First-principles data

Formula  Symmetry  System  Functional  Remark  Result  experiment
KMgZrF7  P21/c  -  DFT (r2SCAN)  -  ΔEf -3.8 eV atom⁻¹  -
AgLiSiS3  P21/c  -  hybrid DFT (HSE06)  -  calculated min. direct gap 3.90 eV  -
Cs2NiPd29S4  P1  -  DFT (r2SCAN)  the magnetic order is undecided  maximum magnetic moment on an individual atom 1.08 μB; μ_0M_s 0.11 T; magnitude of the spin polarisation of the Fermi-level density of states 19 %  -
BiBa2I  C2/c  -  hybrid DFT (HSE06)  -  calculated E_gap 1.3 eV  -
ZnAu4  C2/m  -  DFT (r2SCAN)  -  modulus of elasticity in shear 16 GPa; elastic modulus 47 GPa  -
Hf3CoIrCuInSb2  P3m1  (11-20) surface, no spin  DFT (r2SCAN)  -  surface formation energy 1.9 J/m^2  -
Tc3Cr2V4  P-3m1  -  DFT (r2SCAN)  -  V/N 13 Å³ per atom  -
Na2Si25C24H15I  P1  -  DFT (r2SCAN)  -  ΔEf -0.3 eV atom⁻¹  -
NaSnP  P63mc  -  hybrid DFT (HSE06)  -  calculated min. direct gap 1.79 eV  -
KMg16Zn15Te31Br  Cm  -  HSEsol  -  V/N 31 Å³ per atom  -
Rb2BaMo2O8  R-3m  (0001) surface  DD-RSH-CAM, as a correction to r2SCAN+rVV10  the crystal distorts in a learned potential  ionization energy (IE) calculated with the DD-RSH-CAM hybrid functional 7.73 eV; depth of the DD-RSH-CAM conduction band minimum below the vacuum level -0.49 eV  -
SbAsO4  Pnma  -  DFT (r2SCAN)  -  calculated E_gap 3.8 eV  -
InTa  P4/nmm  -  DFT (r2SCAN)  -  ΔEf 0.2 eV atom⁻¹  -
MoNbTi  P3m1  -  DFT (r2SCAN)  -  mass density 7.85 g/cm3; energy above the lowest-energy combination of other phases 18 meV per atom; cohesion energy 5.66 eV atom⁻¹; total DOS at the Fermi energy 1.11 per eV per atom  -
Ti3MoN4  Pm-3m  -  DFT (r2SCAN)  -  mass density 6.37 g/cm3; energy above the lowest-energy combination of other phases 95 meV per atom; cohesion energy 6.35 eV atom⁻¹; total DOS at the Fermi energy 0.56 per eV per atom  -
ordered Hg0.5Cd0.25Zn0.25Se  I-4  -  r2SCAN+rVV10  -  modulus of elasticity in shear 16 GPa; elastic modulus 45 GPa  -
(051) Ag2Pt surface  Immm  -  r2SCAN+rVV10  -  workfunction 4.8 eV  -
Zn2Ir2B  Immm  -  BEEF-vdW  -  V/N 14 Å³ per atom  Zn2Ir2B (Cmcm): volume = 12.73 Å³/atom (diffraction)
(112) NiBF5 surface  I-4  -  r2SCAN+U+rVV10  -  surface formation energy 0.5 J/m^2  -
Sn6HgPbCa20As6Se18  P-31m  -  DFT (PBEsol)  -  modulus of elasticity in shear 26 GPa; elastic modulus 63 GPa  -
Lu2SrSe4  Pnma  -  r2SCAN+rVV10  -  bulk modulus B0 62 GPa  -
Pd4Ga3Sn  P21  -  DFT (PBEsol)  -  ΔEf -0.6 eV atom⁻¹  -
Zr10Pd4Lu5N20  C2/m  -  DFT (r2SCAN)  -  mass density 7.66 g/cm3; cohesion energy 6.37 eV atom⁻¹; total DOS at the Fermi energy 0.282 per eV per atom  -
(001) CuBaN surface  C2/c  -  DFT (r2SCAN)  on the second side of (001), with the saddle 0.46 eV below the gas  ΔE‡_diss from NH3(g) (r²SCAN) 0.00 eV  -